Computed values

1. TaRh2Al (I4/mmm): SevenNet-l3i5 (machine-learned potential) atomic volume 15 Å^3/atom
2. Li3WO3F3 (R3): DFT (PBEsol) C44 28.22 GPa, ω_max(Γ) of the simulation cell 932.3 1/cm, polycrystalline Poisson's ratio ν (Hill average) 0.270, speed of sound (longitudinal, polycrystalline) 4.727 km s⁻¹, transverse acoustic velocity vT in polycrystalline form 2.654 km s⁻¹, Debye temperature (elastic) 404.3 K
3. cubic AlAs(110) slab, 12.1 Å film: r2SCAN meta-GGA ionization potential (IP) 5.6 eV; vs measured: AlAs (F-43m): ionisation energy 6 eV
4. SrV3O8(110) slab (C2/m), 9.3 Å film: HSE06 hybrid DFT highest spin magnetic moment among all atomic sites 0.665 μB
5. scrutinyite-type SnO2, cadmium dopant on a tin site, 1 in 8: GW (G0W0@r2SCAN) computed widest DOS gap near the Fermi level EF 1.335 eV, computed highest occupied to lowest unoccupied eigenvalue gap 0.817 eV; vs measured: SnO2 (Pbcn): band gap 3.74 eV (film, optical transmission)
6. H2MnOCl2 (Pnma): DFT-LDA highest spin magnetic moment among all atomic sites 4.798 μB
7. NbSiSe (P4/nmm), 2D sheet, 1 layer: r2SCAN meta-GGA (remark: doubtful) electron work function 4.6 eV
8. Y3MnAl3Ge2(10-10) slab (P-62m), 17.9 Å film: DFT (PBEsol) (remark: not the ground state) electron work function 3.2 eV